Calculated properties

1T-tantalum(IV) sulfide; PBE+D3(BJ); ρ 7.327 g/cm³; mean nearest-neighbour distance 2.468 Å; lattice constant a 3.330 Å; unit-cell parameter c 5.784 Å; average distance from the Ta site to its 6 nearest neighbors 2.468 Å; vs experimental value: density = 7.16 g/cm³ (1s, x-ray), a = 3.366, c = 5.898 Å (powder XRD refinement)
PtCo2RuSi8 in #47; DFT-PBEsol; ρ 6.389 g/cm³; mean nearest-neighbour distance 2.325 Å; lattice constant a 3.792 Å; b 5.792 Å; unit-cell parameter c 7.558 Å; average distance from the Pt site to its 8 nearest neighbors 2.495 Å
BiLiH6 in #148; DFT-PBEsol; ρ 4.709 g/cm³; mean nearest-neighbour distance 1.923 Å; lattice constant a 4.584 Å; unit-cell parameter c 12.90 Å; average distance from the H site to its 2 nearest neighbors 1.923 Å
GdN (gadolinium mononitride) in #225, biaxial ε∥ = -1%, (110) plane; DFT-PBE; ρ 9.318 g/cm³; mean nearest-neighbour distance 2.467 Å; smallest first-neighbour distance of gadolinium 2.467 Å; d_max from Gd to its first coordination shell 2.487 Å; strain along the (110) plane normal 0.569 %; vs experimental value: unstrained GdN (NaCl type, Fm-3m): density = 9.1 g/cm³
GaAlAg2S4 in #82; DFT-r2SCAN; ρ 4.290 g/cm³; mean nearest-neighbour distance 2.336 Å; lattice constant a 5.738 Å; unit-cell parameter c 10.36 Å; average distance from the S site to its 4 nearest neighbors 2.415 Å
stannite ZnCu2SiTe4; DFT-r2SCAN; ρ 5.706 g/cm³; mean nearest-neighbour distance 2.570 Å; lattice constant a 5.978 Å; unit-cell parameter c 11.90 Å; average distance from the Zn site to its 4 nearest neighbors 2.673 Å; vs experimental value: density = 5.77 g/cm³ (stannite, 300 K, X-ray), a = 5.98, c = 11.78 Å (tetragonal)
CaTiO3 (calcium titanium oxide) in #38; DFT-PBE; ρ 3.767 g/cm³; mean nearest-neighbour distance 1.974 Å; lattice constant a 3.862 Å; b 5.497 Å; unit-cell parameter c 5.645 Å; average distance from the Ca site to its 12 nearest neighbors 2.788 Å; vs experimental value: CaTiO3 (orthorhombic phase II, Pnma): density = 4.1 g/cm³ (298 K)
AgCsO in #139, initialized in the I-4m2 phase; DFT-PBEsol; ρ 5.406 g/cm³; mean nearest-neighbour distance 2.338 Å; lattice constant a 10.13 Å; unit-cell parameter c 6.146 Å; minimum distance from Ag to any other atom 2.035 Å; vs experimental value: a = 10.243, c = 6.168 Å (diffraction); AgCsO (KAgO type, I-4): density = 5.26 g/cm³ (X-ray density)